formula & space group & case & experiment & method & remark & result \\
\hline
HfN & P63/mmc & - & HfN (Fm-3m): plasma energy = 8.09 eV (film, 295 K, Drude-Lorentz fit to published optical spectra), plasma energy = 7.3 eV (film, 295 K, Drude-Lorentz fit to published optical spectra) & PBE & - & density of states within about 0.2 eV of the Fermi level 0.262 states/eV per atom; mean Fermi velocity 4.991 10⁵ m/s; Drude plasma energy (mean over directions) 5.353 eV; Drude plasma energy (in the basal plane) 3.744 eV; Drude plasma energy (along c) 7.611 eV; resistivity times mean free path, ρλ (mean over directions) 12.64 10⁻¹⁶ Ω m² \\
CsCl-type iron monoaluminide & - & at 5 GPa & FeAl (Pm-3m) at ambient pressure: ordered moment = 0 μB (for Fe) & PBEsol & - & density of states within about 0.2 eV of the Fermi level 1.045 states/eV per atom; mean Fermi velocity 3.348 10⁵ m/s; spin polarisation near the Fermi level -69.81 %; largest spin moment on one atom 0.674 μB; Drude plasma energy (mean over directions) 6.059 eV; resistivity times mean free path, ρλ (mean over directions) 5.818 10⁻¹⁶ Ω m² \\
tetragonal calcium disilicide & - & - & - & TPSS & - & density of states within about 0.2 eV of the Fermi level 0.264 states/eV per atom \\
YScSn & I4/mmm & - & - & r²SCAN & - & density of states within about 0.2 eV of the Fermi level 1.154 states/eV per atom \\
rhombohedral Ag4Rh2HgSi & R3m, No. 160 & on the lattice of Li4Rh2HgSi & - & optB88-vdW & - & density of states within about 0.2 eV of the Fermi level 0.450 states/eV per atom \\
trigonal HfCrN2 & P-3m1, No. 164 & - & - & r²SCAN & - & density of states within about 0.2 eV of the Fermi level 0.260 states/eV per atom; mean Fermi velocity 4.970 10⁵ m/s; spin polarisation near the Fermi level 29.72 %; largest spin moment on one atom 2.508 μB \\
delta′-niobium nitride & - & -3% biaxial strain in the (10-10) plane & - & PBE & - & density of states within about 0.2 eV of the Fermi level 0.201 states/eV per atom; mean Fermi velocity 5.275 10⁵ m/s \\
tetragonal BiMnO2S & P4mm, No. 99 & on the lattice of BiCoO2S & - & r2SCAN+rVV10 & - & density of states within about 0.2 eV of the Fermi level 0.137 states/eV per atom; spin polarisation near the Fermi level 100 %; largest spin moment on one atom 3.259 μB \\
rhombohedral Ge2Nb3C3Sn2 & R3m, No. 160 & - & - & r²SCAN & - & density of states within about 0.2 eV of the Fermi level 0.657 states/eV per atom \\
orthorhombic TiMoSi4 & F222, No. 22 & +4.5% uniaxial strain along [001], other dimensions held & - & PBE & - & density of states within about 0.2 eV of the Fermi level 0.389 states/eV per atom; uniaxial stress, positive in tension 13.90 GPa \\
monoclinic IrPt & C2/m, No. 12 & - & - & r²SCAN & - & density of states within about 0.2 eV of the Fermi level 1.230 states/eV per atom; mean Fermi velocity 3.999 10⁵ m/s \\
monoclinic PdAs2S6 & C2/m, No. 12 & on the lattice of PdSb2S6 & - & rev-vdW-DF2 & - & density of states within about 0.2 eV of the Fermi level 0.393 states/eV per atom \\
cubic LuIn3 & Pm-3m, No. 221 & - & - & PBEsol & - & density of states within about 0.2 eV of the Fermi level 0.421 states/eV per atom; shear modulus (Hill average) 28.71 GPa; Young's modulus (Hill average) 74.85 GPa; elastic constant C11 98.87 GPa; elastic constant C12 45.80 GPa; elastic constant C44 30.26 GPa \\
orthorhombic LiZr2NiIn & Cmmm, No. 65 & +0.5% biaxial strain in the (001) plane & - & LDA & - & density of states within about 0.2 eV of the Fermi level 0.821 states/eV per atom; energy relative to the unstrained cell 0.234 meV/atom; mean in-plane stress, positive in tension 0.439 GPa \\
L12 Ni3Fe & - & - & C11 = 246 GPa (298 K), C12 = 153.8 GPa (rectangular parallelepiped resonance) & PBEsol & - & density of states within about 0.2 eV of the Fermi level 0.757 states/eV per atom; spin polarisation near the Fermi level -58.75 %; shear modulus (Hill average) 106.8 GPa; Young's modulus (Hill average) 276.3 GPa; elastic constant C11 312.7 GPa; elastic constant C12 177.1 GPa \\
cubic ScRu & Pm-3m, No. 221 & on the lattice of TiRu & - & MS2 & - & density of states within about 0.2 eV of the Fermi level 0.564 states/eV per atom; mean Fermi velocity 7.463 10⁵ m/s \\
rhombohedral B4C2Sn & R3m, No. 160 & - & - & LDA & - & density of states within about 0.2 eV of the Fermi level 0.172 states/eV per atom \\
NbCrSi & P-62m & +0.8% uniaxial strain along [11-20] & - & PBEsol & - & density of states within about 0.2 eV of the Fermi level 0.527 states/eV per atom; energy relative to the unstrained cell 0.718 meV/atom; uniaxial stress, positive in tension 2.241 GPa \\
B32 LiGa & - & on the lattice of LiAl & - & LDA & doubtful & density of states within about 0.2 eV of the Fermi level 0.144 states/eV per atom \\
trigonal WVS2Se2 & P3m1, No. 156 & +1% biaxial strain in the (0001) plane & - & vdW-DF-cx & - & density of states within about 0.2 eV of the Fermi level 0.270 states/eV per atom; spin polarisation near the Fermi level -49.93 %; largest spin moment on one atom 0.842 μB \\
MoRu & P4/mmm & - & - & PBEsol & - & density of states within about 0.2 eV of the Fermi level 1.040 states/eV per atom; mean Fermi velocity 6.122 10⁵ m/s \\
trigonal Ge5Si2C & P3m1, No. 156 & -3% uniaxial strain along [11-20] & - & PBE & doubtful & density of states within about 0.2 eV of the Fermi level 0.087 states/eV per atom \\
MoReS2Se2 & Cm & - & - & LDA (VWN) & - & density of states within about 0.2 eV of the Fermi level 0.415 states/eV per atom \\
Hf4CN3 & C2/m & -1.5% biaxial strain in the (001) plane & - & optB88-vdW & - & density of states within about 0.2 eV of the Fermi level 0.256 states/eV per atom \\